Within HSE06+SOC, Y3BiO3 [C2/m] is found to have a Seebeck coefficient at zero doping and T = 600 K of 542 μV/K and a Seebeck coefficient at zero doping and T = 900 K of 394 μV/K.
Within PBEsol+SOC, TiTaN [P3m1, trigonal] is found to have an electron-phonon resistivity at 300 K of 23 micro-ohm cm.
Within r2SCAN+rVV10, GaGeSe [R-3m, rhombohedral] (at 300 kelvin) is found to have a median phonon group velocity (heat-carrying modes, κ_max direction) of 1.7 km s⁻¹ and a median heat-carrier lifetime in the most thermally conductive direction of 42 ps.
In experiments on Bi2O2Se (I4/mmm), the electronic permittivity is 13.3 (single crystal, in the basal plane, infrared reflectivity fit). Within r2SCAN, Bi2O2Se [I4/mmm] is found to have a ⟨ε∞⟩ of 11.00, a mean energy ⟨ħω⟩ of the polar phonon modes of 33 meV and a ⟨ħω_ph⟩ of 25 meV.
O 1s core-level photoemission in beta-GaAlO3 was studied in HSE06, where its VBM-referenced binding energy (BE) equals 527.46 eV.
Within r2SCAN, strontium magnesium niobate [P-3m1, trigonal] is found to have a theoretical band gap of 3.3 eV.
Within r2SCAN, Na2PdH2 [I4/mmm] is found to have an E_form of -0.3 eV per atom.
Ca2NbMoO6 [P21/c] was studied in r2SCAN+U, where its rms vibrational amplitude of Mo in the a direction at 298 K equals 0.054 Å, its rms displacement of Mo along the b axis at 298 K equals 0.052 Å, its root-mean-square displacement of molybdenum along the c axis at 298 K equals 0.054 Å, its rms vibrational amplitude of O in the a direction at 298 K equals 0.080 Å, its rms displacement of O along the b axis at 298 K equals 0.080 Å and its root-mean-square displacement of oxygen along the c axis at 298 K equals 0.082 Å.
copper indium diselenide [I-42m, tetragonal] was studied in r2SCAN and r2SCAN+rVV10 (remark: signs depend on the cell's orientation), where its bare electronic contribution to r41 equals 2.37 pm/V and its bare electronic contribution to r63 equals 2.40 pm/V.
Within r2SCAN, calcium sulphate [P6422, hexagonal] (remark: signs depend on the cell's orientation) is found to have an ionic contribution to the clamped EO tensor element r41 of -0.14 pm/V.
GaSnAsO6 [P-31c, trigonal] (at 300 kelvin) was studied in r2SCAN, where its 100 × F_cubic/F_harmonic at classical thermal displacements equals 12, its percentage share of four-phonon interactions in the scattering of heat-conducting phonons equals 2 and its coherence contribution to lattice thermal conductivity in percent equals 2.
PrP3O9·3H2O [P-6] was studied in r2SCAN (remark: signs depend on the cell's orientation), where its bare electronic contribution to r22 equals 0.16 pm/V and its bare electronic contribution to r11 equals 0.06 pm/V.